Calculated properties

When MnVRh2 in P4/mmm is calculated with LDA (remark: not the ground state), the electronic density of states near the Fermi level (within about 0.4 eV) is 1.321 states/eV per atom, the DOS spin polarization near EF is 9.06 % and the maximum spin magnetic moment on a single atom is 2.004 μ_B.

Experimentally, H4Pb2CuO4Cl2 (P4mm) has a refractive index of 1.98 (diaboleite, single crystal). We ran PBEsol on H4Pb2CuO4Cl2 in P4mm and found that its R at 589 nm is 15.25 %, its n(589 nm) is 2.281, its absorption index k at 589 nm is 0.025, its n(193 nm) is 2.041 and its absorption index k at 193 nm is 1.536.

We ran r²SCAN+rVV10 on PbBi₂Te₂Se₂ in P2/m (-3% uniaxial strain along [100]) and found that its conduction-band effective mass is 0.25 m0.

When Ni₅AgCu₄Sb₂ in Cm is calculated with HSE06, the atomic volume is 13.1 Å³ per atom.

We ran SCAN+rVV10 on SrFeAl2 in Cmcm (remark: not the ground state) and found that its electronic density of states near the Fermi level (within about 0.2 eV) is 0.523 states/eV per atom, its DOS spin polarization near EF is -6.89 % and its maximum spin magnetic moment on a single atom is 2.338 μ_B.

We ran revTPSS on AgInS₂O₈ in C2/m and found that its threshold energy for strong absorption (10 per micrometer) is 5.477 eV, its R at 589 nm is 7.691 %, its n(589 nm) is 1.768, its absorption index k at 589 nm is 0.000, its n(193 nm) is 1.996 and its absorption index k at 193 nm is 0.304.

When GeSi₆C in Amm2 (+0.75% uniaxial strain along [001]) is calculated with PBEsol, the atomic volume is 17.7 Å³ per atom.

When Pt₂Pb₅ in R3̄m is calculated with LDA, the atomic volume is 25.7 Å³ per atom.

When LiH₄PCO₃ in P2₁/c (+1.2% uniaxial strain along [010]) is calculated with r²SCANh, the computed Eg^dir is 7.553 eV.

When Mg2P2O7 (P21/c) is measured, the volume is 10.84 Å³/atom (diffraction). We ran r2SCAN on alpha-Mg2P2O7 in P21/c and found that its atomic volume is 10.9 Å³ per atom.

We ran r2SCAN on Ca3V2O7 in I4/mmm and found that its atomic volume is 11.5 Å³ per atom.

When ordered MgSe₀.₁₂₅Te₀.₈₇₅ in Pmm2 is calculated with PBEsol, the atomic volume is 32.4 Å³ per atom.

We ran PBEsol on Mg₂Gd₃Cd in Cmmm (on the lattice of Mg2Gd3In) and found that its average distance from each atom to its closest neighbor is 3.236 Å and its average Cd-site bond length (8 nearest neighbors) is 3.235 Å.

We ran r2SCAN on Ta2Co2AlP in I-42d and found that its atomic volume is 14.8 Å³ per atom.

When Pt₅NiGe₃ in Amm2 is calculated with SevenNet-l3i5 (machine-learned potential), the lowest Γ-point phonon frequency excluding acoustic modes (imaginary reported as negative) is 43.38 1/cm.

When NpIn3 in Pm-3m is calculated with optPBE-vdW, the net magnetic moment μ is 0.00 μB/atom.